Computed values

[PET-MAD-S 1.6 (machine-learned potential)] Hg4CdMgS6 (Cm, no. 8): ΔH_f = -0.57 eV per atom
[GAM] CoSb2F12 (P-1, no. 2), 2D slab, 1 layer: CBM depth below vacuum = 7.41 eV
[DFT (r2SCAN)] Al2CuAg2 (R3m, no. 160): DOS near E_F (about ±0.4 eV) = 0.279 states/eV per atom
[DFT-PBEsol] YAsO (Cm, no. 8), point defect F(O), 1 in 10 (remark: doubtful): DOS near E_F (about ±0.4 eV) = 0.148 states/eV per atom
[HISS] Cu2Ge3O8 (C2/m, no. 12) (remark: not the ground state): maximum local spin moment = 0.817 μB
[DFT-PBEsol] PtGaAlIn6O8 (F-43m, no. 216): Hill-averaged shear modulus G_H = 56.38 GPa, polycrystalline Young's modulus (Hill) = 149.1 GPa, highest zone-center phonon frequency of the computed cell = 612.6 cm^-1, mixing enthalpy with respect to Fm-3m In6Ga2PtO8 and Fm-3m In6Al2PtO8 = -0.060 meV per atom, polycrystalline Poisson's ratio ν (Hill average) = 0.322, longitudinal sound velocity v_l (polycrystalline) = 5.392 km s⁻¹
[DFT (r2SCAN)] Pt5RhY2 (Pbam, no. 55), point defect Pt(Rh)⁰, 32-atom cell, from the pure elements: defect formation enthalpy ΔH_f = -0.69 eV
[DFT (LDA)] BaN6 (P21/m, no. 11): calculated minimum direct band gap = 3.812 eV
[hybrid DFT (HSE06)] MgBa8 (I4/mmm, no. 139), (101) surface, 9.0 Å film: calculated band gap E_g = 0.00 eV
[r²SCAN+rVV10] CsCl-type RuV, point defect Fe(V), 1 in 16 (remark: doubtful: the cells may be in different spin or electronic states, so their differences needn't come from the stated change): energy of substitution = -0.56 eV
[DFT-PBEsol] In2Rh3Mg (Cmmm, no. 65), (010) surface, 6.7 Å film: DOS near E_F (about ±0.2 eV) = 0.611 states/eV per atom
[DFT-PBEsol] HfZr2Ti2N5 (Immm), (001) surface, 15.6 Å film: workfunction = 3.00 eV
[r²SCAN+rVV10] GaMnMg14 (P-6m2, no. 187), point defect N(i)⁰, 48-atom cell (remark: doubtful): total spin moment per cell = 12.28 μB
[DFT-PBEsol] Ga7Te10 (R32, no. 155): lattice parameter a = 14.28 Å, unit-cell edge length c = 17.77 Å [experiment: a = 14.323, c = 17.855 Å (diffraction)]
[SG4] Si4CGe3 (I-42m), (100) surface, 13.1 Å film: CBM depth below vacuum = 4.67 eV
[MACE-MPA-0 (machine-learned potential)] Rh5Ir3 (P4/mmm, no. 123): lowest zone-center optical phonon frequency (negative if imaginary) = 69.61 cm^-1
[DFT (r2SCAN)] AlPtCoIr (P4mm, no. 99), point defect Ge(Al), 25% Ge: lattice parameter a = 2.810 Å, unit-cell edge length c = 6.924 Å, mean distance between the dopant and its 12 nearest neighbours = 2.675 Å, change in average atomic volume = 0.895 %
[DFT (r2SCAN)] Mg4PtPdGe2 (P-6m2), (11-20) surface, 6.6 Å film: mean distance to the closest neighbouring atom = 2.624 Å, film thickness t from the outermost nuclear positions = 4.793 Å, shortest nearest-neighbor distance = 2.422 Å
[MACE-MPA-0 (machine-learned potential)] Pb2SrO2Cl2 (C2/m, no. 12), point defect V(Sr)⁰, 28-atom cell, from the pure elements (remark: doubtful: it includes the strain energy of another functional's geometry): defect formation enthalpy ΔH_f = 6.23 eV
[r²SCAN+SOC] BiSn4La3 (I4/mcm, no. 140), point defect Mg(Sn), 1 in 16: DOS near E_F (about ±0.4 eV) = 0.534 states/eV per atom
[OFR2] Sn2RhZnSr (P4/nmm, no. 129), (100) surface, 9.1 Å film (remark: doubtful: it includes the strain energy of another functional's geometry): γ_surf = 0.93 J/m2
[DFT (r2SCAN)] In3Se2 (R-3m): lattice parameter a = 4.105 Å, unit-cell edge length c = 27.73 Å
[MS-B86bl] Hg6Te5Se (Pm, no. 6) (remark: doubtful: it includes the strain energy of another functional's geometry): mixing enthalpy with respect to R3m HgSe and R3m HgTe = 5.494 meV per atom
[DFT-PBEsol] UCu2As2 (P-3m1), (11-20) surface, 4.0 Å film: γ_surf = 1.12 J/m2
[MS0] Ca6FeN5 (P63/mcm), neutral F interstitial, 24-atom cell: total spin moment per cell = 5 μB, maximum local spin moment = 2.223 μB
[DFT (LDA)] PtAl4Si (P4/mmm): DOS near E_F (about ±0.4 eV) = 0.301 states/eV per atom
[DFT (LDA)] AuCu4 (I4/mmm), (110) surface, 3.8 Å film (remark: doubtful: it includes the strain energy of another functional's geometry): γ_surf = 1.77 J/m2 [experiment: Cu0.8Au0.2 (alloy): mean surface energy = 1.16 J/m² (1123 K)]
[hybrid DFT (HSE06)] KCs2I3 (P-3m1, no. 164): calculated band gap E_g = 4.81 eV
[DFT (r2SCAN)] Au4La3Sr (P4/mmm, no. 123), point defect Sr(La)⁰ (site 2 of 3), 32-atom cell, from the pure elements: defect formation enthalpy ΔH_f = 0.05 eV
[PET-OMAD-S (machine-learned potential)] PdPtMg2 (Cmmm, no. 65): Hill-averaged shear modulus G_H = 52.29 GPa, polycrystalline Young's modulus (Hill) = 136.1 GPa, polycrystalline Poisson's ratio ν (Hill average) = 0.301
[DFT-PBEsol] Ge4C (R-3m, no. 166): bulk modulus B = 87 GPa
[DFT (r2SCAN)] Mo3Al8 (C2/m), V substituting for Mo (11-fold site), 1 in 9: energy of substitution = 0.63 eV